First-principles data

DFT-r2SCAN gives In2SbSe (P4/mmm, no. 123) a volume of 26.5 A^3/atom. DFT-r2SCAN predicts that scheelite-type LaAsO4 has a volume of 13.3 A^3/atom. DFT-r2SCAN gives NaLi2La7Fe2O16 (Cm, no. 8) a volume of 13.0 A^3/atom. DFT-HSE06 predicts that Pb2B2O5 (P1) has a volume of 13.7 A^3/atom. DFT-r2SCAN predicts that Ti2Ge3Si (Amm2, no. 38) has a volume of 15.6 A^3/atom. DFT-r2SCAN predicts that TaNb (Cmmm, no. 65) has a volume of 18.0 A^3/atom. r²SCANh predicts that Pb2Sb2O7 (Ima2, no. 46) has a volume of 14.0 A^3/atom. In experiments on it, the volume is 13.93 Å³/atom (diffraction). DFT-r2SCAN predicts that Nd2Mg (Cmcm, no. 63) has a volume of 31.8 A^3/atom. DFT-r2SCAN predicts that ZrCu4Al2 (I4/mmm, no. 139) has a volume of 13.8 A^3/atom. r²SCAN+U gives KFeMo2O8 (P-3m1, no. 164) a volume of 16.5 A^3/atom. DFT-r2SCAN gives AgSnF6 (P-1) a volume of 14.5 A^3/atom. Measurements on it find a volume of 14.73 Å³/atom (diffraction). DFT-r2SCAN gives antiperovskite Ca3TlN a volume of 23.7 A^3/atom. r²SCAN+rVV10 gives RbNaTa2O6 (P4/mmm, no. 123) a volume of 12.6 A^3/atom. r²SCAN+rVV10 predicts that RbYP4O12 (C2/c, no. 15) has a volume of 13.0 A^3/atom. DFT-r2SCAN predicts that PtCu7 (Fm-3m, no. 225) has a volume of 12.0 A^3/atom. DFT-HSE06 gives RbScPo2 (R-3m, no. 166) a volume of 36.9 A^3/atom.